K2PbSnCl6(101) surface (P2_1/c) by r2SCAN+rVV10 (remark: perhaps lowered by a distortion) → surface energy 0.25 J/m2
manganese gallium nitride (Cmcm) by r²SCAN → cell volume per atom 12.3 Å³ per atom; vs lab value: Mn3GaN (Pm-3m): volume 11.85 Å³/atom (diffraction)
FeAsO3 (C2/m) by r2SCANh → total magnetic moment per atom 0.00 μB per atom
CaB2C2(001) surface (P4/mbm) by r²SCAN → surface energy 1.33 J/m2
Zr3SiO8 (I-42m) by an optimally tuned hybrid (PBE-based, with a spin-orbit correction) → calculated lowest direct band gap minus fundamental band gap from the optimally tuned hybrid 0.20 eV
AgAs2O6 (C2/m) by r²SCAN → calculated density 5.92 g/cm³, E_hull (compound itself excluded from the hull) -25 meV per atom, cohesive energy E_c 3.90 eV per atom
Li2Cu2SiTe3Se (Pmn2_1) by HSE06 → calculated band-gap energy 1.63 eV
hafnium silicon telluride (I4/mmm) by r2SCAN+D4 → calculated density 8.10 g/cm³, density of states at the Fermi energy 0.11 per eV per atom; vs lab value: HfSiTe (P4/nmm): density 8.47 g/cm³ (calculated from lattice parameters)
NiMnF8 (P2_12_12) by r2SCAN+rVV10 → total magnetic moment per atom 0.00 μB per atom
Mg11HfBeSi11As24 (P1), (100) surface by r²SCAN (remark: may be polar) → surface energy 0.88 J/m2
MgIn10Se8S8 (R-3m) by r2SCAN+rVV10 → ionisation energy of a hydrogen-like donor 6.4 meV, a_B* of a hydrogen-like donor 72.2 angstrom, ε_static (point-charge screening) 15.5
Ba4Ir3O10 (Cmce) by r²SCAN → bulk modulus B_0 108 GPa
RbInTe2(110) surface (I4/mcm) by r2SCAN+rVV10 → valence band maximum below the vacuum level 3.41 eV
CaTi2O5 (Pnma) by r²SCAN → ε_elec from r2SCAN 3.71
Sc2Mg3Pb3 (P6_3/mcm) by r²SCAN → calculated density 6.49 g/cm³, E_hull (compound itself excluded from the hull) 36 meV per atom, cohesive energy E_c 3.02 eV per atom, density of states at the Fermi energy 0.26 per eV per atom
SrCe2O2 (I4/mmm) by r²SCAN (remark: the magnetic order is undecided) → largest atom-resolved magnetic moment 0.98 μ_B
NaLiTlMgSbSe4 (P63mc) by r2SCAN+rVV10 → calculated density 5.15 g/cm³, E_hull (compound itself excluded from the hull) 26 meV per atom, cohesive energy E_c 3.22 eV per atom
Ti2NbAl3(131) surface (Cmmm) by r²SCAN → vacuum work function 4.45 eV
Ta6In3C4 (P-6m2), compare: mixture by PBEsol → band gap calculated with the PBEsol functional 0.00 eV
FeTiN2 (P4/mmm), neutral nitrogen vacancy, N-rich by r²SCAN → ΔE_f 1.01 eV
GaVO4 (P3121) by r²SCAN → bulk modulus B_0 16 GPa
HfZr2P(211) surface (P4_2/n) by r²SCAN → vacuum work function 3.83 eV
Mg2PN3(100) surface (P4_2/mnm) by r²SCAN → surface energy 0.96 J/m2
ScHfN2(110) surface (P4/mmm) by PBEsol → vacuum work function 2.25 eV
InGaAl2O6 (C2/c) by HSE06 → calculated smallest direct gap 3.56 eV, calculated SOC-corrected band gap 3.56 eV, calculated density 4.79 g/cm³, E_hull (compound itself excluded from the hull) 98 meV per atom
Lu2NiAl (Fm-3m) by r²SCAN → E_f -0.36 eV per atom
ScAl3C3(10-12) surface (P6_3/mmc) by r2SCAN+rVV10 → surface energy 2.50 J/m2
chalcopyrite ZnSnP2 (I-42d) by DD-RSH-CAM with spin-orbit coupling → calculated band-gap energy 1.72 eV; vs lab value: band gap 1.66 eV (298 K, direct)
MnAu2TeO6 (C2) by r2SCAN+U → total magnetic moment per atom 0.00 μB per atom
CsGdNi4Si4 (P4/mmm) by r²SCAN (remark: the magnetic order is undecided) → total magnetic moment per atom 0.00 μB per atom
Pb2Hf2Ge11O30 (P-31m) by r2SCAN+rVV10 → total magnetic moment per atom 0.00 μB per atom
Mn2FeN3 (C2/c) by r²SCAN → E_f -0.42 eV per atom